compound, space group, case, functional, remark, result, lab value
ordered CuAl0.5Ga0.5O2, "P-3m1, trigonal", under biaxial strain of -1% in the (0001) plane, GW (G0W0 from PBEsol), -, calculated E_gap 2.36 eV, "unstrained CuAl0.5Ga0.5O2 (alloy, R-3m): band gap = 2.84 eV (optical absorption)"
Co3Ni2Si10, "Immm, orthorhombic", -, SevenNet-l3i5 (machine-learned potential), -, B0 180 GPa, -
MgTi4O8, R-3m, -, DFT-PBE, -, density of states within about 0.4 eV of the Fermi energy 0.337 states/eV per atom, -
Al4PNS3, "P-6m2, hexagonal", -, DFT-PBE, doubtful, density of states within about 0.2 eV of the Fermi energy 0.152 states/eV per atom, -
ordered Mg0.75Zn0.25Se, "R-3m, rhombohedral", -, rev-vdW-DF2, -, mean atomic volume 20.8 Å³ per atom, -
ordered Na0.5Li0.5TiO2, "C2/m, monoclinic", under biaxial strain of +2% in the (001) plane, DFT-PBEsol, -, density of states within about 0.2 eV of the Fermi energy 0.459 states/eV per atom; strain-induced change in total energy 6.374 meV per atom; mean in-plane stress (negative in compression) 5.349 GPa, -
Au2Cl3, "R-3c, rhombohedral", -, revPBE, doubtful: it includes the strain energy of another functional's geometry, ΔEf 0.11 eV per atom, -
beta-cobalt aluminide, -, at p = 20 GPa, revPBE, -, density of states within about 0.2 eV of the Fermi energy 0.374 states/eV per atom; mean carrier speed at the Fermi energy 3.405 10⁵ m/s, -
AlBN2, "P3m1, trigonal", under biaxial strain of +4.5% in the (0001) plane, PET-MAD-S 1.6 (machine-learned potential), -, mean atomic volume 8.8 Å³ per atom, -
Ni6AuCu2Sn3, P-3m1, -1% biaxial strain in the (0001) plane, DFT-PBEsol, -, lattice parameter a 4.169 Å; lattice constant c 10.48 Å; ρ_calc 10.87 g/cm^3; average nearest-neighbor distance 2.543 Å; smallest first-neighbour distance of tin 2.535 Å; longest Sn bond length in the first coordination shell 3.013 Å, -
boron nitride (BN), "F-43m, cubic", under biaxial strain of +2% in the (001) plane, DFT-PBE, -, lowest zone-centre optic mode frequency (negative when imaginary) 982.0 cm^-1; one-third of the trace of the high-frequency dielectric tensor 4.653; polarization-averaged long-wavelength refractive index 2.157; ne − no -0.033, "unstrained BN (hexagonal layered (hBN), P63/mmc): size of the birefringence = 0.9 (single crystal, at 250 nm, optically negative, imaging spectroscopic ellipsometry); unstrained BN (zincblende, F-43m): electronic permittivity = 4.5, refractive index = 2.1 (300 K)"
AlB2N3, "Cmc21, orthorhombic", under biaxial strain of -0.8% in the (010) plane, DFT-PBE, -, calculated min. direct gap 4.298 eV, -
MnCoP, "Pnma, orthorhombic", -, DFT-PBE, -, density of states within about 0.4 eV of the Fermi energy 0.496 states/eV per atom; spin polarisation of the electronic states near the Fermi level -20.41 %; maximum spin magnetic moment on a single atom 2.738 Bohr magnetons, -
Na3BiO4, "I-42m, tetragonal", -, DFT-PBE, -, mean atomic volume 17.6 Å³ per atom, Na3BiO4 (P2/c): volume = 13.08 Å³/atom (diffraction)
ZnTlGe, "P63mc, hexagonal", -, DFT-PBEsol, -, calculated E_gap 0.00 eV, -
HfSi2O6, "C2, monoclinic", under biaxial strain of +1.6% in the (001) plane, HSE06@PBE, -, calculated E_gap 6.67 eV, -
ordered ZnS0.2Se0.4Te0.4, "R3m, rhombohedral", "+2.4% strain along [11-20], no Poisson relaxation", Stillinger-Weber (force field), -, strain-induced change in total energy 6.240 meV per atom; uniaxial stress σ (positive in tension) 3.245 GPa, -
Cd2NiH4, "Cmmm, orthorhombic", lattice fixed to that of Mg2NiH4, DFT-r2SCAN, -, density of states within about 0.4 eV of the Fermi energy 0.098 states/eV per atom, -
MgZnO2, Cm, Cm order with 50% unlike pairs, DFT-PBEsol, -, mean atomic volume 11.9 Å³ per atom, -
CoAl3, Pm-3m, +1.2% uniaxial strain along [111], DFT-PBEsol, -, lattice parameter a 3.770 Å; ρ_calc 4.337 g/cm^3; average nearest-neighbor distance 2.652 Å; smallest first-neighbour distance of cobalt 2.652 Å; longest Co bond length in the first coordination shell 2.679 Å; ⟨ε⊥⟩ -0.333 %, -
Fe3CoPt4, C2/m, +0.5% uniaxial strain along [001], DFT-PBE, -, density of states within about 0.2 eV of the Fermi energy 0.642 states/eV per atom; spin polarisation of the electronic states near the Fermi level -40.45 %; maximum spin magnetic moment on a single atom 3.024 Bohr magnetons; strain-induced change in total energy 0.257 meV per atom; uniaxial stress σ (positive in tension) 1.293 GPa, -
magnesium scandium sulfide thiospinel, -, -, DFT-r2SCAN, -, mean atomic volume 21.7 Å³ per atom, volume = 21.43 Å³/atom (diffraction)
magnesium titanate (MgTiO3), "P4mm, tetragonal", -, DFT-HSE06, -, calculated min. direct gap 4.977 eV, "MgTiO3 (geikielite, R-3): band gap = 3.7 eV"
pyrite-type CdS2, "Pa-3, cubic", +2% uniaxial strain parallel to [111], DFT-PBEsol, -, low-frequency dielectric constant 14.6, -
ordered Sc0.25In0.25Al0.5N, "P3m1, trigonal", under biaxial strain of -3% in the (10-10) plane, DFT-PBEsol, -, strain-induced change in total energy 19.94 meV per atom; mean in-plane stress (negative in compression) -8.471 GPa, -
YAu3, "Pm-3m, cubic", -, DFT (LDA), -, density of states within about 0.2 eV of the Fermi energy 0.533 states/eV per atom; mean carrier speed at the Fermi energy 6.928 10⁵ m/s, -
GeBi3SbTe7, "P3m1, trigonal", "(0001) in-plane biaxial strain of +2.4%, no out-of-plane cell relaxation", GLLB-SC, -, conduction-band effective mass 0.16 m_0, -
ordered NiGe0.5Si0.5, "Pmn21, orthorhombic", -, DFT-r2SCAN, -, calculated E_gap 0.00 eV, -
fcc Ir, Fm-3m, -, LAK, -, mean atomic volume 14.6 Å³ per atom, volume = 14.15 Å³/atom (diffraction)
orthorhombic silicon diselenide, -, "(100) in-plane biaxial strain of +1%, no out-of-plane cell relaxation", r2SCAN+D3(BJ), -, directionally averaged hole effective mass (harmonic mean) 1.327 m_0; strain-induced change in total energy 0.993 meV per atom; mean in-plane stress (negative in compression) 0.615 GPa, -
Co3NiTi2, "Amm2, orthorhombic", -, EAM (force field), -, GH 46.75 GPa; Hill Young's modulus EH 126.4 GPa; isotropic Poisson ratio (VRH) 0.352; isotropic aggregate VP 5.400 km s⁻¹; transverse sound velocity vt of the polycrystalline aggregate 2.582 km s⁻¹; θD^el 367.0 K, -
Au2Mg, I4/mmm, -, LAK, -, mean atomic volume 18.6 Å³ per atom, -